Computed values

Task: estimate the r²SCAN+rVV10 result for C2H8N8O6 (P-1, no. 2).
Answer: volume per atom 8.6 Å3/atom
In the lab, it shows a volume of 8.94 Å³/atom (153 K, diffraction).